Computed values

formula	space group	case	theory	result	measured
Rb₂CaMgSb₂	P4̄m2	+0.5% uniaxial strain parallel to [001]	SCAN0	computed Eg^dir 2.689 eV; elastic strain energy 0.043 meV/atom; axial stress under uniaxial loading (tensile positive) 0.121 GPa	-
tetragonal BaTiO₃	P4mm	under +1.8% shear between [100] and [001]	HSE06 hybrid DFT	computed Eg^dir 4.062 eV; elastic strain energy 0.398 meV/atom; shear stress σs 1.530 GPa	unstrained BaTiO3 (P4mm): smallest direct gap = 3.05 eV (298 K, optical absorption)
Si2CN4	Aea2	-3% biaxial strain in the (010) plane	DD-r2SCANH	computed Eg^dir 7.240 eV	-
InF₃	R3̄c	(0001)-plane biaxial strain: +1.5%	PBE0@PBE	computed Eg^dir 7.077 eV	unstrained InF3 (R-3c): band gap = 8.2 eV
cubic GeTiO₃	-	-	HSE06 hybrid DFT	computed Eg^dir 3.175 eV; median of the optical transition energies 6.296 eV	-
ordered Zr₀.₅Ti₀.₅O₂	P2/c	-	HSE06 hybrid DFT	computed Eg^dir 5.026 eV	Zr0.5Ti0.5O2 (alloy, Pbcn): band gap = 3.65 eV (diffuse reflectance at room temperature)
Ca₃HfTiO₇	I4mm	at 12 GPa	r2SCAN meta-GGA	computed Eg^dir 2.687 eV	-
WAlO4	C2/m	-	GGA-PBEsol	computed Eg^dir 1.118 eV	-
SnGeS₂Se₂	Cm	(100)-plane biaxial strain: -1%	HSE06+D3	computed Eg^dir 1.177 eV; orientationally averaged effective hole mass (harmonic average) 0.616 m_e; elastic strain energy 2.479 meV/atom; direction-averaged in-plane stress σip (positive for tension) -1.714 GPa	-
C24H28N2O4	C2/c	at 2 GPa	HSE06+D3(BJ)	computed Eg^dir 2.162 eV; orientationally averaged effective hole mass (harmonic average) 2.352 m_e	-
SrPbGeSe₄	Ama2	-	MN12-SX	computed Eg^dir 2.224 eV; median of the optical transition energies 4.931 eV	-
Na2MgGeS4	I-42m	-	HSE06 hybrid DFT	computed Eg^dir 3.790 eV; orientationally averaged effective hole mass (harmonic average) 1.011 m_e	-